First-principles data

DFT (LDA) run on rhombohedral YNaAsBr (space group R3m) finished: calculated E_gap = 1.9 eV
DFT-PBEsol run on tetragonal Hg2ZnCdTe4 (space group P-42m) finished: calculated E_gap = 0.0 eV
GW (G₀W₀@PBE) run on tetragonal strontium titanium trioxide (SrTiO3) (space group P4mm) finished: calculated E_gap = 3.4 eV; vs measured: SrTiO3 (perovskite): band gap 3.2 eV (approximate value)
DFT-r2SCAN run on Ge3Si3N8 (space group Pm) finished: calculated E_gap = 3.9 eV
GW (G₀W₀@PBE) run on trigonal ZrHf2O6 (space group P-3m1) finished: calculated E_gap = 5.1 eV
PBE0 run on cubic SnTiBa2O6 (space group Fm-3m) finished: calculated E_gap = 4.9 eV
HSE03 run on rhombohedral AlGaSc2O6 (space group R3) finished: calculated E_gap = 5.9 eV
GW (G₀W₀@PBEsol) run on trigonal Mo2S3Se (space group P3m1) finished: calculated E_gap = 1.0 eV; vs measured: Mo2S3Se (alloy, P63/mmc): optical gap 1.79 eV (1 layer, photoluminescence)
HSE06@PBE run on orthorhombic MoW3S8 (space group Pmm2), under biaxial strain of +0.8% in the (010) plane finished: calculated E_gap = 1.3 eV; vs measured: Mo0.25W0.75S2 (alloy, P63/mmc): optical gap 1.9 eV (1 layer, reflectance contrast at room temperature)
B3LYP run on rhombohedral trinickel tellurate (Ni3TeO6) (space group R3) finished: calculated E_gap = 2.8 eV; vs measured: band gap 2.6 eV (single crystal, optical transmittance)
PBEsol0 run on trigonal SnHfS2Se2 (space group P3m1), under biaxial strain of -4.5% in the (0001) plane finished: calculated E_gap = 1.4 eV
HSE06@PBE run on tetragonal Mg3SSe2 (space group I-4m2) finished: calculated E_gap = 3.6 eV
HSE06@PBE run on tetragonal Mg2SO (space group P4/mmm), +1% biaxial strain parallel to (001), zero out-of-plane strain finished: calculated E_gap = 4.5 eV
SCAN run on hexagonal aluminum monophosphide (AlP) (space group P-6m2) finished: calculated E_gap = 0.0 eV; vs measured: AlP (cubic, F-43m): band gap 2.42 eV
optB88-vdW run on SbTaBi2Br2 (space group P-6m2) finished: calculated E_gap = 0.0 eV
PBE0 run on tetragonal GeSi7 (space group P-4m2) finished: calculated E_gap = 1.8 eV
DFT (LDA) run on Mg4SnO5 (space group R-3m) finished: calculated E_gap = 0.8 eV
DFT (LDA) run on CaCo2Zn9 (space group P6/mmm), -3.6% biaxial strain in the (0001) plane finished: calculated E_gap = 0.0 eV
HSEsol run on In3AlGa2P3As3 (space group P31m), -0.5% biaxial strain in the (0001) plane finished: calculated E_gap = 0.6 eV
DFT-PBE run on LiBiSe2 (space group P4mm) finished: calculated E_gap = 0.3 eV
r²SCAN+rVV10 run on rhombohedral TiSiC2 (space group R3m) finished: calculated E_gap = 1.5 eV
MS2 run on rhombohedral AuSbS2 (space group R-3m) finished: calculated E_gap = 0.0 eV
rev-vdW-DF2 run on monoclinic Mo2WN3 (space group C2/m) finished: calculated E_gap = 0.0 eV
r²SCAN0 run on Sr3HfTi2O9 (space group P4/mmm) finished: calculated E_gap = 4.3 eV